Compound & Symmetry & Theory & Bulk modulus B [GPa] & lab value \\
\hline
hexagonal Ni$_2$B & P6$_3$/mmc, #194 & r2SCAN & 214 & Ni2B (I4/mcm): bulk modulus 236.8 GPa (powder, high-pressure X-ray diffraction) \\